DFT results

Q: What does r2SCAN give for a (001) slab of rutile-type silicon(IV) oxide (8.1 Å thick film)?
A: The surface energy is 2.81 J/m².
In the lab, SiO2 (amorphous) shows a mean surface energy of 0.259 J/m² (296 K, surface enthalpy, dried precipitated silica gel, heat of solution calorimetry).

Task: estimate the revTPSS result for a (100) slab of PbFCl-type barium hydride chloride (10.9 Å thick film).
Answer: electron affinity 1.01 eV

Q: What does HSE06 give for Hf2MoWO10 (Cm)?
A: The calculated band gap is 1.71 eV.

Q: What does PET-OMAD-S (machine-learned potential) give for B12P6As3Bi2Sb (Pm)?
A: The bulk modulus is 136 GPa.

Q: What does MS2 give for Cu2ZrP2 (P-3m1) (remark: doubtful: it includes the strain energy of another functional's geometry)?
A: The formation energy is -0.64 eV per atom.

Task: estimate the PBE result for a (100) slab of TaTiSi2 (Cmmm) (5.4 Å thick film).
Answer: work function 4.15 eV

Task: estimate the r2SCAN result for a (11-20) slab of SnGe2SeTe2 (P3m1) (8.4 Å thick film).
Answer: surface energy 0.26 J/m²

Q: What does LDA give for Cu substituting for Hg (site 1 of 3) in Cd3Hg3STe5 (Cm) (1 in 9) (remark: doubtful: it includes the strain energy of another functional's geometry)?
A: The substitution energy is 0.47 eV.

Task: estimate the TPSS result for L12 lanthanum tristannide.
Answer: density of states within about 0.4 eV of the Fermi level 0.545 states/eV per atom

Task: estimate the revPBE result for a (100) slab of TiNbGe2Si2 (C2) (4.3 Å thick film) (remark: doubtful: it includes the strain energy of another functional's geometry).
Answer: surface energy 1.33 J/m²

Q: What does HSEsol give for Ga2LaYO6 (R32)?
A: The calculated band gap is 5.57 eV.

Task: estimate the PBEsol result for a (100) slab of IrCu5 (C2/m) (12.5 Å thick film).
Answer: density of states within about 0.2 eV of the Fermi level 0.552 states/eV per atom

Q: What does PBEsol give for a (100) slab of Co2PtAl (I4/mmm) (9.1 Å thick film)?
A: The density of states within about 0.2 eV of the Fermi level is 1.189 states/eV per atom, the spin polarisation near the Fermi level is -57.84 % and the largest spin moment on one atom is 1.444 μB.

Q: What does r2SCAN give for a N dopant on an O site (NO) (next to 2 Si and 1 Ti) in TiGeSi2O8 (Immm) (1/24 substitution)?
A: The lattice constant a is 5.601 Å, the lattice constant b is 6.126 Å, the lattice constant c is 6.228 Å, the mean distance from the doped site to its 3 nearest neighbours is 1.887 Å and the change in volume per atom is 0.703 %.

Task: estimate the PET-OMAD-S (machine-learned potential) result for neutral Cu on the Hg site (CuHg) in stannite Cu2HgSiTe4 (32 atoms per supercell, pure elements as reference).
Answer: formation energy 0.27 eV

Task: estimate the PET-OMAD-S (machine-learned potential) result for a neutral Ge-site vacancy (VGe) (site 2 of 4) in ordered Si0.375Ge0.625 (Pmm2) (in-plane biaxial strain of +0.75%, (100) orientation (pseudocubic {110}), 32-atom simulation cell, Ge-rich growth conditions).
Answer: formation energy 2.44 eV

Task: estimate the MACE-MPA-0+D3(BJ) (machine-learned potential) result for BiSbSTe2 (R3m).
Answer: volume 29.6 Å³ per atom

Task: estimate the WC result for a (100) slab of NbMo (Cmmm) (11.3 Å thick film).
Answer: calculated band gap 0.00 eV

Q: What does r2SCAN give for ordered Ga0.375Al0.625Sb0.25As0.75 (Cm)?
A: The formation energy is -0.46 eV per atom.

Q: What does HSE06@PBE give for beta-GaSe (P63/mmc)?
A: The calculated band gap is 1.56 eV.
Experimentally, GaSe (P63/mmc) has a band gap of 2.0 eV.

Q: What does LDA give for a (001) slab of B1 strontium monosulfide (17.7 Å thick film)?
A: The electron affinity is 2.57 eV.

Q: What does PBE give for Al3GaP4 (P-43m)?
A: The lattice constant a is 5.505 Å.

Q: What does r2SCAN give for the (100) surface of YSc2InN4 (I4/mmm) (4.6 Å film)?
A: The surface energy is 1.02 J/m².

Task: estimate the PBE result for a W dopant on a vanadium site (W_{V}) in L12 VPt3 (1/8 substitution).
Answer: substitution energy 1.16 eV

Q: What does SevenNet-0+D3(BJ) (machine-learned potential) give for a (010) slab of m-hafnium(IV) oxide (7.8 Å thick film)?
A: The surface energy is 2.77 J/m².

Q: What does PBE give for a (001) slab of ordered Hf0.4Ti0.6N (Immm) (7.6 Å thick film)?
A: The density of states within about 0.2 eV of the Fermi level is 0.637 states/eV per atom.

Q: What does PBEsol give for a (11-20) slab of BaAg2S2 (P-3m1) (4.3 Å thick film)?
A: The surface energy is 0.44 J/m².

Q: What does PBE give for a sheet of hafnium(IV) sulfide?
A: The ionization energy is 6.40 eV.

Q: What does PBE give for a (11-20) slab of ordered In0.4Ga0.4Al0.2As (R3m) (6.3 Å thick film)?
A: The mean distance to the nearest neighbour is 2.529 Å, the distance between the film's outermost nuclei is 4.956 Å and the shortest distance between two atoms is 2.447 Å.

Q: What does PBE give for a (0001) slab of β-trisilicon tetranitride (P6_3/m) (4.4 Å thick film)?
A: The electron affinity is 4.59 eV.
When Si3N4 (amorphous) is measured, the electron affinity is 2.1 eV.

Task: estimate the r2SCAN result for ordered Ta0.5Nb0.5As0.5P0.5 (Imm2).
Answer: lattice constant a 3.364 Å, lattice constant b 3.414 Å, lattice constant c 11.59 Å, density 9.476 g/cm³, mean distance to the nearest neighbour 2.557 Å and shortest distance between two atoms 2.531 Å

Q: What does PBEsol give for AgCuAs2S2 (Pmn2_1)?
A: The density of states within about 0.4 eV of the Fermi level is 0.084 states/eV per atom.